Computed values

At the PBE0 level, zirconium silicate in I41/amd shows a heat of formation of -3.30 eV/atom. Experimentally, it has a formation enthalpy of -2024 kJ/mol, or -3.496 eV/atom (298 K, NIST-JANAF thermochemical tables).

According to r2SCAN, Ba5Nb2O9 in I4/mmm has a heat of formation of -2.98 eV/atom.

At the r2SCAN level, CaMg5Pd in Cmcm shows a heat of formation of -0.28 eV/atom.

According to HSE06, SrB2C8 in Ima2 has a heat of formation of -0.14 eV/atom.

At the r2SCAN level, SrTi2SnO6 in R3m shows a heat of formation of -2.94 eV/atom.

At the r2SCAN level, TiNb2B in Cmcm shows a heat of formation of -0.39 eV/atom.

According to r²SCAN+rVV10, CaSb2S4 in Pnma has a heat of formation of -0.90 eV/atom.

At the r2SCAN level, ordered Mg0.125Zn0.875O in Cm shows a heat of formation of -1.79 eV/atom.